## ScAg2In4 [P4/mmm], Cd substituting for In, 1 in 16
PET-MAD-S 1.6 (machine-learned potential) results
substitutional energy: 0.1 eV

## Hf2ZrTiSi8 [C222], neutral Zr antisite on the Hf site (Zr_Hf), calculated in a cell of 24 atoms
DFT (PBEsol) results
D(E) averaged from about 0.4 eV below to about 0.4 eV above EF: 0.345 states/eV per atom

## BaLaTe2(11-20) surface [R-3m], film thickness 7.0 Å
HSE06 hybrid DFT results
remark: doubtful: it includes the strain energy of another functional's geometry
surface energy per unit area: 0.6 J/m²

## Ta8Pt [I4/mmm]
HSE06 hybrid DFT results
D(E) averaged from about 0.4 eV below to about 0.4 eV above EF: 0.646 states/eV per atom

## CaGeO3 perovskite [Pnma], B substituting for Ge, 1 in 8
r2SCAN meta-GGA results
total magnetic moment per cell: 1 Bohr magnetons
largest local spin magnetic moment μ_spin: 0.432 Bohr magnetons

## Ag2Al(010) surface [Cm], film thickness 4.4 Å
HSE06 hybrid DFT results
remark: doubtful: it includes the strain energy of another functional's geometry
surface energy per unit area: 1.1 J/m²

## Mg4YPt5(110) surface [P4/mmm], film thickness 9.4 Å
r2SCAN meta-GGA results
surface energy per unit area: 1.1 J/m²

## Ti2Co3NiSi4 [C222]
r2SCAN+rVV10 results
calculated band-gap energy: 0.0 eV

## digallium pentatelluride [Cmc21], two-dimensional (2D) nanosheet, N = 2 layers
rev-vdW-DF2 results
calculated direct band gap: 0.736 eV
expt.: Ga2Te5 (I4/m): smallest direct gap 1.36 eV (film, optical absorption corrected for scattering)

## nickel aluminum oxide [I41/amd], Rh-for-Ni substitution (Rh_Ni), 1 in every 4 substituted
DFT (PBEsol) results
remark: doubtful
substitutional energy: 2.5 eV

## ordered Ga0.5Al0.5P [Pmm2], neutral P antisite on the Al site (P_Al) (site 1 of 2), 48-atom supercell, referenced to the pure elements
DFT (PBEsol) results
defect formation energy: 2.9 eV

## Cr3Al [Pm-3n], Sn-for-Al substitution (Sn_Al), 1 in every 8 substituted
DFT-LDA results
D(E) averaged from about 0.4 eV below to about 0.4 eV above EF: 0.701 states/eV per atom

## Cs3La3TeS5 [Cm]
HSE06 hybrid DFT results
E_form: -2.0 eV per atom

## CuPtSb [Cmce]
HSE06 hybrid DFT results
calculated band-gap energy: 0.0 eV

## Ti3Au4Al [I4/mmm]
PET-OMat-S (machine-learned potential) results
lowest zone-center optical phonon frequency (negative if imaginary): 52.45 1/cm

## TaVSi [P-62m], neutral vanadium antisite on the Si site (6-fold site), calculated in a cell of 27 atoms
r2SCAN-L results
D(E) averaged from about 0.4 eV below to about 0.4 eV above EF: 0.679 states/eV per atom
DOS spin polarization near EF: -5.66 %
total magnetic moment per cell: 6.697 Bohr magnetons
largest local spin magnetic moment μ_spin: 0.937 Bohr magnetons

## RhPtCu2 [R3m]
PET-OMAD-S (machine-learned potential) results
remark: without LO-TO splitting
top zone-centre optical mode: 255 1/cm

## elemental silver, substitutional Nb atom (Nb_Ag), 1 in every 27 substituted
r2SCAN meta-GGA results
a-axis lattice constant: 4.109 angstrom
average of the 12 shortest interatomic distances from the doping site: 2.901 angstrom
change in average atomic volume: 0.468 %

## Cs2Li2ThSe4 [C2/m], neutral Li antisite on the Se site (Li_Se) (3-fold site), calculated in a cell of 27 atoms
r2SCAN meta-GGA results
mean outward NN displacement Δr around the defect: 0.097 angstrom
largest host-atom relaxation distance: 0.418 angstrom

## aluminum antimonide, Au-for-Al substitution (Au_Al), 1 in every 27 substituted
DFT-LDA results
remark: doubtful: it includes the strain energy of another functional's geometry
substitutional energy: 1.7 eV

## ZrTa8Nb2(001) surface [C2/m], film thickness 7.1 Å
DFT (PBEsol) results
D(E) averaged from about 0.2 eV below to about 0.2 eV above EF: 1.140 states/eV per atom

## MoPt4 [I4/mmm], Ag-for-Pt substitution (Ag_Pt) (next to 12 Pt), doped with 12.5% silver
optPBE-vdW results
D(E) averaged from about 0.4 eV below to about 0.4 eV above EF: 0.851 states/eV per atom

## Sr2AgCuBi2 [Amm2]
DFT (PBEsol) results
volume: 28 Å³ per atom

## Heusler NbNi2Sn, Ga-for-Sn substitution (Ga_Sn), 1 in every 8 substituted
DFT (PBEsol) results
substitutional energy: -0.7 eV

## Fe2HfF8(110) surface [I-42m], film thickness 10.4 Å
HSE06 hybrid DFT results
surface energy per unit area: 0.7 J/m²

## Sc2In2GaN5 [C2/m]
r2SCAN+SOC results
volume: 12 Å³ per atom

## MgZn2O3(10-10) surface [P-3m1], film thickness 5.2 Å
HSE12s results
conduction band minimum below the vacuum level: 4.5 eV

## SrCaNH [Imma]
r2SCAN meta-GGA results
θD from the mean sound velocity: 429.6 K

## americium(III) chloride(0001) surface [P63/m], film thickness 8.2 Å
GAM results
remark: doubtful: it includes the strain energy of another functional's geometry
surface energy per unit area: 0.1 J/m²

## Ga3Al2As4Sb [Cm], neutral missing Ga atom (v_Ga) (site 3 of 3), 30-atom supercell, referenced to the pure elements
DFT-LDA results
remark: doubtful: it includes the strain energy of another functional's geometry
defect formation energy: 2.8 eV

## Ti3MnCr4 [Im-3m]
r2SCAN meta-GGA results
volume: 13 Å³ per atom

## FeIr5In4 [P4/mmm]
DFT (PBEsol) results
lowest zone-center optical phonon frequency (negative if imaginary): 42.41 1/cm